Computed values

formula; symmetry; case; functional; result; lab value
rhombohedral aluminum carbide; -; +3.38% shear, axes [0001] and [11-20]; DD-RSH-CAM; computed lowest direct bandgap 3.004 eV; -
zinc metasilicate; Amm2, no. 38; -; evGW@r2SCAN; computed lowest direct bandgap 6.668 eV; -
C6HBr2N3O6; C2, no. 5; at p = 4.5 GPa; PBEsol+D3; computed lowest direct bandgap 2.024 eV; -
carbon disulfide; Pnma, no. 62; at p = 2 GPa; LDA; computed lowest direct bandgap 1.985 eV; -
CB4Cl6O; R3m; at 1 GPa; evGW0@PBEsol; computed lowest direct bandgap 7.073 eV; -
α-SnSe; Pnma; +4.5% shear strain between [100] and [001]; HSE06; computed lowest direct bandgap 1.401 eV; unstrained SnSe (orthorhombic (GeS-type, Pnma)): smallest direct gap = 1.07 eV (single crystal, 20 K, photoreflectance)
corundum-type gallium(III) oxide; -; (10-10) plane strained biaxially by +2.4%, remaining dimensions unchanged; HSE06; "computed lowest direct bandgap 4.226 eV; energy difference ΔE with respect to the unstrained lattice 16.63 meV per atom; average in-plane stress (σxx + σyy)/2 (tensile > 0) 11.22 GPa"; unstrained Ga2O3 (α (corundum), R-3c): smallest direct gap = 5.3 eV
ordered In0.6Sc0.4N; C2/m, no. 12; -; evGW@r2SCAN; computed lowest direct bandgap 2.762 eV; -